Calculated properties

crystal & symmetry & system & method & remark & result & measured \\
\hline
TiO2(B) & C2/m & at 4 GPa & Buckingham (force field) & - & wavenumber of the lowest-lying optical phonon at the Brillouin zone centre (negative if imaginary) 152.6 cm^-1 & - \\
K2SbNbO6 & Pm & +4.5% shear strain between [100] and [010] & DFT-PBEsol & doubtful: it relaxed to a cell whose proportions differ from the given one's by over 8% & reciprocal of the direction-averaged inverse hole effective mass 1.215 m0; E(ε) − E(0) 7.998 meV/atom; τ$_{shear}$ 4.404 GPa & - \\
orthorhombic magnesium germanium nitride & Pna2$_1$ & - & DFT (LDA) & - & volume per atom 11.5 Å³ per atom & - \\
Al$_2$InO$_6$Sc & R3 & -1.5% strain applied along the [0001] axis & DFT-PBE & - & unit-cell parameter a 5.168 Å; c 13.23 Å; theoretical density 5.041 g cm⁻³; ⟨d$_{NN}$⟩ 1.938 Å; minimum distance from Al to its nearest neighbors 1.893 Å; maximum distance from Al to its first-shell neighbors 2.000 Å & - \\
hexagonal GaTe & P63/mmc & - & DFT (LDA) & doubtful & elastic stiffness constant C$_{44}$ 11.15 GPa; Poisson's ratio (Voigt–Reuss–Hill average) 0.242 & - \\
CuIr & P-6m2 & - & DFT-PBE & - & volume per atom 13.5 Å³ per atom & - \\
MgPbS$_6$Zr$_2$ & Pmm2 & +0.5% isotropic strain within the (100) plane & DFT-PBEsol & - & volume per atom 27.3 Å³ per atom & - \\
SnO (tin monoxide) & Pmn2$_1$ & +1% isotropic strain within the (010) plane & PBE+D3(BJ) & - & wavenumber of the lowest-lying optical phonon at the Brillouin zone centre (negative if imaginary) 95.28 cm^-1; mean electronic dielectric constant ε$_∞$ 7.322; n$_∞$ (orientational average) 2.706 & unstrained SnO (P4/nmm): refractive index = 2.78 (at 589 nm) \\
Cd$_3$Ga$_2$O$_8$Sn & Cm & - & PBE+D3(BJ) & doubtful & reciprocal of the direction-averaged inverse hole effective mass 3.299 m0 & - \\
B2 HfPt & Pm$\bar{3}$m & - & rSCAN & - & electronic density of states near the Fermi level (within about 0.2 eV) 0.735 states/eV per atom; Fermi velocity averaged over the Fermi surface 6.517 10⁵ m/s; shear modulus (VRH average) 35.78 GPa; Young's modulus E in the Hill approximation 101.2 GPa; elastic stiffness constant C$_{11}$ 226.7 GPa; elastic stiffness constant C$_{12}$ 179.3 GPa & - \\
Cr$_2$MnP$_3$ & P$\bar{3}$m1 & constrained to the Cr$_2$MnAs$_3$ lattice & DFT-PBE & - & calculated E$_g$ 0.00 eV & - \\
AgGaHg$_2$S$_4$ & Pmn2$_1$ & - & PET-OMAD-S (machine-learned potential) & - & wavenumber of the lowest-lying optical phonon at the Brillouin zone centre (negative if imaginary) 21.84 cm^-1 & - \\
In3GaN4 & Pm & +2% biaxial strain in the (001) plane & DFT-PBEsol & - & volume per atom 14.7 Å³ per atom & - \\
Ru (ruthenium) & Fm$\bar{3}$m & - & DFT-PBEsol & - & volume per atom 13.4 Å³ per atom & Ru (P63/mmc): volume = 13.55 Å³/atom (diffraction) \\
CaMn$_3$O$_{12}$Sn$_4$ & Im$\bar{3}$ & - & DFT (r2SCAN) & - & maximum local spin moment 4.540 μ_B & - \\
CdSSeZn & Pmm2 & +2.4% strain applied along the [010] axis & DFT-PBEsol & - & volume per atom 23.7 Å³ per atom & - \\
AgLiS$_2$ & Pnnm & +0.75% strain applied along the [001] axis & DFT-PBEsol & - & E(ε) − E(0) 0.186 meV/atom; axial stress under uniaxial loading (tensile positive) 0.494 GPa & - \\
LaLuGa2O6 & P4/mmm & - & DFT-PBE & - & volume per atom 11.5 Å³ per atom & - \\
RuO2 & P42/mnm & - & DFT-PBEsol & - & ρ$_0$ × λ (∥ c) 10.83 10⁻¹⁶ Ω m² & - \\
BrClCsISn & P4/mmm & - & PBE0@PBE & - & calculated E$_g$ 1.44 eV & - \\
α-iron & - & - & DFT (LDA) & - & elastic stiffness constant C$_{12}$ 202.5 GPa; elastic stiffness constant C$_{44}$ 149.0 GPa; maximum local spin moment 2.053 μ_B & C12 = 141 GPa (α, bcc, single crystal, 298 K), C44 = 117 GPa (single crystal, 298 K), ordered moment = 2.2 μB (for Fe, polarized neutron diffraction) \\
Cu$_2$O$_{10}$Se$_2$Tl & C2/m & +3% isotropic strain within the (001) plane & DFT (LDA) & - & E(ε) − E(0) 3.517 meV/atom; average of the two in-plane principal stresses (tension taken as positive) 1.341 GPa & - \\
ZrGeO$_4$ (zirconium germanate) & Cmmm & - & PET-OMAD-S (machine-learned potential) & - & volume per atom 11.1 Å³ per atom & ZrGeO4 (I41/a): volume = 10.41 Å³/atom (diffraction) \\
Fe$_4$GeSi$_3$ & R3 & +1% isotropic strain within the (0001) plane & DFT-PBE & - & E(ε) − E(0) 2.976 meV/atom; average of the two in-plane principal stresses (tension taken as positive) 4.070 GPa & - \\